Computed values

At the r2SCAN level, Mn₂LaGeP [I4mm] shows a volume of 18.7 Å³/atom.
At the r2SCAN+rVV10 level, Hf₂PS₂ [R-3m] shows a volume of 20.4 Å³/atom.
At the r2SCAN level, Ba5Si3 [P4/ncc] shows a volume of 37.5 Å³/atom. In experiments on Ba5Si3 (P4/ncc), the volume is 36.84 Å³/atom (298 K, diffraction).
According to r2SCAN+rVV10, La₅GeBi₂ [Pbam] has a volume of 33.0 Å³/atom.
At the r2SCAN+rVV10 level, Y₄As₂PTe [P2/m] shows a volume of 25.1 Å³/atom.
According to r2SCAN+U+rVV10, the thallium silver iron bromide TlAgFeBr₄ [I-4] has a volume of 32.8 Å³/atom.
According to r2SCAN, the thulium iridium silicide Tm₅Ir₄Si₁₀ [P4/mbm] has a volume of 17.4 Å³/atom.
According to r2SCAN+rVV10, the lead oxide PbO [I4/m] has a volume of 22.4 Å³/atom. When PbO (P4/nmm) is measured, the volume is 19.83 Å³/atom (295 K, diffraction).
According to r2SCAN, ScHfNi4Ga2 [P-6m2] has a volume of 14.2 Å³/atom.
According to r2SCAN, TaLiSeS [P6₃mc] has a volume of 16.8 Å³/atom.
At the r2SCAN level, Cu2AuGa2 [C2/m] shows a volume of 15.1 Å³/atom.
According to r2SCAN, the La-Au-Ga compound La₃Au₂Ga₃ [Cmcm] has a volume of 24.8 Å³/atom.
According to r2SCAN+rVV10, PuFr₂O₂Cl₄ [C2/m] has a volume of 29.5 Å³/atom.
At the r2SCAN level, the Ir-Cu-Zn compound IrCu₆Zn₁₀ [P-31m] shows a volume of 13.2 Å³/atom.
At the r2SCAN level, the Hf-Cr-Al compound HfCr₄Al [F-43m] shows a volume of 15.3 Å³/atom.
According to r2SCAN+rVV10, the potassium cerium plutonium sulfide K₄CePu₃S₈ [R-3m] has a volume of 27.1 Å³/atom.
According to r2SCAN, LaRhZn [P-62m] has a volume of 20.7 Å³/atom.
At the r2SCAN+rVV10 level, PbIBr [P3m1] shows a volume of 38.6 Å³/atom.
At the r2SCAN level, the Sr-Cu-Au compound Sr₃CuAu [C2/m] shows a volume of 33.8 Å³/atom.
At the r2SCAN level, the hafnium zirconium manganese telluride Hf₃Zr₃MnTe₂ [P-62m] shows a volume of 21.2 Å³/atom.
According to r2SCAN+rVV10, the barium ruthenium antimonide BaRuSb₂ [Cmcm] has a volume of 27.1 Å³/atom.
According to r2SCAN+rVV10, C₇H₇ClN₂O₃ [C2/c] has a volume of 10.5 Å³/atom.
At the r2SCAN level, HfCoRh2 [P4/mmm] shows a volume of 14.7 Å³/atom.
According to r2SCAN, the Sc-Pt-Au compound Sc₂Pt₉Au [P4/mmm] has a volume of 15.8 Å³/atom.
According to r2SCAN+U, the bismuth nickel titanium oxide Bi₂NiTiO₆ [P2₁/c] has a volume of 12.0 Å³/atom.
At the r2SCAN level, Na₃CO₃Cl [R-3c] shows a volume of 14.2 Å³/atom.
At the r2SCAN+rVV10 level, the rubidium strontium indium antimonide Rb₂SrInSb₂ [Ibam] shows a volume of 40.1 Å³/atom.
According to r2SCAN, MgCa₂TeO₆ [C2/m] has a volume of 11.7 Å³/atom.
According to r2SCAN, the Zr-Pd-Bi compound ZrPd₁₅Bi₄ [P4/mmm] has a volume of 17.0 Å³/atom.
According to r2SCAN, the Ba-Mg-Sn compound BaMg₄Sn₂ [P4₂/mnm] has a volume of 27.6 Å³/atom.
According to r2SCAN, LaSeO₃F [P-1] has a volume of 19.2 Å³/atom.
At the r2SCAN+U level, Sc3VO6 [R-3] shows a volume of 11.5 Å³/atom.